At the PW91 level, Bi2 Cd2 O7 (space group C2/m, No. 12) (remark: doubtful: it includes the strain energy of another functional's geometry) shows a formation energy of -0.87 eV per atom.

According to PET-MAD-S 1.6 (machine-learned potential), Ru3AgS3 (space group P63/m) has a formation energy of -0.16 eV per atom.

According to DFT-PBE, sodium thiophosphate (space group I-42m, No. 121) has a formation energy of -0.85 eV per atom.

When GeO2 (P3221) is measured, the formation enthalpy is -550 kJ/mol (298 K, thermochemical tables). At the DFT-PBE level, hexagonal germania shows a formation energy of -1.43 eV per atom.

According to DFT-r2SCAN, Al1 Ga1 In1 P3 (space group Cm, No. 8) has a formation energy of -0.54 eV per atom.

At the DFT (LDA) level, Hf1 Nb1 O8 W2 (space group C2/m, No. 12) (remark: doubtful: it includes the strain energy of another functional's geometry) shows a formation energy of -2.69 eV per atom.

According to optB88-vdW, Ga1 N4 Sc3 (space group R-3m, No. 166) (remark: doubtful: it includes the strain energy of another functional's geometry) has a formation energy of -1.66 eV per atom.

According to DFT-PBEsol, Fe4 Lu1 Y1 (space group F-43m, No. 216) has a formation energy of -0.13 eV per atom.

At the WC level, As1 In4 Sb3 (space group P-4m2, No. 115) shows a formation energy of -0.09 eV per atom.

According to PBE+U, Ba2Mn2CuO5 (space group Cmmm) has a formation energy of -2.12 eV per atom.

According to DFT (LDA), Bi1 Sb3 Se1 Te5 (space group Cm, No. 8) has a formation energy of -0.09 eV per atom.

At the PET-OMAD-S (machine-learned potential) level, Ge1 Nb1 Si7 W3 (space group I4mm, No. 107) shows a formation energy of -0.42 eV per atom.

At the PET-MAD-S 1.6 (machine-learned potential) level, In6Se7 (space group P21/m) shows a formation energy of -0.65 eV per atom.

At the DFT-PBEsol level, Ni1 Ti6 Zn1 (space group Pm-3, No. 200) shows a formation energy of -0.17 eV per atom.

At the DFT-PBE level, Ge4 S5 Se3 (space group Cm, No. 8) shows a formation energy of -0.24 eV per atom.

According to PET-OMat-S (machine-learned potential), TaNb3P4 (space group C2/m) has a formation energy of -0.57 eV per atom.

At the PET-MAD-S 1.6 (machine-learned potential) level, Ag1 Li1 Mg1 Sn1 (space group F-43m, No. 216) shows a formation energy of -0.27 eV per atom.

According to DFT-PBEsol, Hf1 Se8 Sn3 (space group I-42m, No. 121) has a formation energy of -0.43 eV per atom.

At the PET-OMAD-S (machine-learned potential) level, S4 Se1 Zn5 (space group I-4m2, No. 119) shows a formation energy of -0.79 eV per atom.

At the SevenNet-l3i5+D3(BJ) (machine-learned potential) level, Br1 Ca2 I3 (space group P3m1, No. 156) shows a formation energy of -2.02 eV per atom.

According to DFT-PBE, Ag1 Hg1 O1 (space group P4/mmm, No. 123) has a formation energy of 0.07 eV per atom.

At the DFT (LDA) level, Si3GeN4SeO (space group P1) (remark: doubtful: it includes the strain energy of another functional's geometry) shows a formation energy of -1.30 eV per atom.

At the PBE+rVV10L level, C1 Ge9 (space group Imm2, No. 44) (remark: doubtful: it includes the strain energy of another functional's geometry) shows a formation energy of 0.22 eV per atom.

At the DFT (LDA) level, a 2D slab of S2 Se1 Te1 Zr2 shows a formation energy of -1.27 eV per atom.